Calculated properties

Experimentally, Sr2MgMoO6 (P-1) has an optical gap of 2.7 eV (at room temperature, from the onset of optical absorption). At the r2SCAN meta-GGA level, Sr2MgMoO6 in P-1 shows a calculated band gap of 2.6 eV.

At the r2SCAN meta-GGA level, intermetallic Ta2CrFeRu2 in C2/m (uniaxial strain ε = +4.5% along [100]) (remark: doubtful) shows a lattice constant a of 8.803 Å, a lattice constant b of 5.124 Å, a lattice constant c of 4.836 Å, a density of 12.53 g/cm³, a mean distance to the nearest neighbour of 2.580 Å and a shortest distance from Ta to its first shell of neighbours of 2.836 Å.

At the DFT (PBEsol) level, BaLuP2O8 in P-3m1 shows a volume of 16 Å³/atom.

At the LDA (VWN) level, Sc2ZnGeO5 in P3m1 shows a calculated smallest direct gap of 2.189 eV.